DFT results

| Compound | Symmetry | System | Method | Average volume per atom [Å³ per atom] | measured |
|---|---|---|---|---|---|
| YNbPd2Se5 | P1 | - | r2SCAN+rVV10 | 23.1 | - |
| CsFeO2 | Pbcm | - | r2SCAN+U | 18.8 | - |
| Be6P3N | P1 | - | r2SCAN | 12.7 | - |
| InGeTe | R-3m | - | r2SCAN+rVV10 | 31.1 | - |
| CaSn(CO3)2 | Pc | - | r2SCAN | 13.2 | - |
| TiPdS2 | P-3m1 | - | r2SCAN+rVV10 | 15.6 | - |
| Ag2Ca2SiO5 | P-1 | - | r2SCAN | 17.2 | - |
| CuGe2Sb2 | R3 | - | r2SCAN+rVV10 | 25.6 | - |
| alpha-Bi2O3 | - | - | r2SCAN | 16.2 | volume 16.51 Å³/atom (diffraction) |
| HfTi2N4 | P-1 | - | r2SCAN | 11.5 | - |
| TiMgLaN3 | Cc | - | r2SCAN | 12.9 | - |
| ZrSrO3 | R-3m | - | r2SCAN | 19.9 | ZrSrO3 (Pnma): volume 13.79 Å³/atom (diffraction) |
| BeLiAs | P4/nmm | - | r2SCAN | 14.4 | volume 14.57 Å³/atom (diffraction) |
| TeSeO | P21/c | - | r2SCAN+rVV10 | 21.8 | - |
| CaMg3Te4 | P4/mmm | - | r2SCAN+rVV10 | 27.6 | - |
| Cu2Ni6Co2H5 | P-3m1 | - | PBEsol | 7.7 | - |
| TiGeRuO6 | P42nm | - | r2SCAN | 10.2 | - |
| MoAl2GaTe6 | P1 | - | r2SCAN+rVV10 | 30.4 | - |
| CrAg2Si | P4/nmm | - | r2SCAN | 14.6 | - |
| Sn2Ga2O5 | Pnma | - | r2SCAN+rVV10 | 13.3 | - |
| ZrY2S5 | Pmc21 | no spin | r2SCAN+rVV10 | 20.5 | - |
| Ru3Te5 | R-3m | - | r2SCAN+rVV10 | 23.2 | - |
| Si3As2Se3 | Cmc21 | - | r2SCAN+rVV10 | 24.2 | - |
| In2GdO4 | P21/m | - | r2SCAN | 14.9 | - |